Within DFT (PBEsol), InN (P42/mnm) (-1.5% biaxial strain in the (001) plane) is found to have a volume per atom of 15.9 Å^3/atom. In the lab, unstrained InN (P63mc) shows a volume of 15.39 Å³/atom (diffraction).
Within SevenNet-l3i5 (machine-learned potential), perovskite KNiF3 (Pm-3m) (-0.75% biaxial strain in the (001) plane) is found to have an energy difference ΔE with respect to the unstrained lattice of 0.751 meV/atom and a ⟨σ∥⟩ (tension positive) of -1.202 GPa.